Computed values

crystal; space group; case; theory; remark; result; lab value
HfMoO5; Pmn21; +2.4% uniaxial strain along [010], other dimensions held; DFT (PBE); -; "harmonic mean of the directional hole effective masses 1.666 m₀; σ (uniaxial, tension positive) 6.324 GPa"; -
tetragonal BSb; P4/nmm; -; PET-OMAD-S (machine-learned potential); doubtful: it includes the strain energy of another functional's geometry; E_f 0.86 eV/atom; -
wurtzite ZnTe; P6₃mc; -; DFT-LDA; without LO-TO splitting; top zone-centre optical mode 195 cm⁻¹; ZnTe (zinc blende, F-43m): highest zone-centre phonon = 177 cm⁻¹ (single crystal, 300 K, off-resonance Raman)
SnSSe; P3m1; -; optB86b-vdW; -; cell volume per atom 24.6 Å³ per atom; -
MgAl₂O₄ spinel; Fd3̄m; -; DFT (PBEsol); -; K0 192 GPa; bulk modulus = 196 GPa (spinel, from single-crystal elastic constants)
tetragonal Zr₂GeSiO₈; I4̄; ε_[001] = -3.6%, uniaxial; DFT (PBE); doubtful; effective mass of electrons 1.69 m₀; -
cubic LuDyFe₄; F4̄3m; (001) biaxial strain, ε = +2.4%; MACE-MPA-0 (machine-learned potential); -; cell volume per atom 16.2 Å³ per atom; -
orthorhombic Fe₂PtNi₅; Cmmm; -; EAM (force field); -; "modulus of rigidity (Hill average) 63.13 GPa; E_VRH 169.2 GPa"; -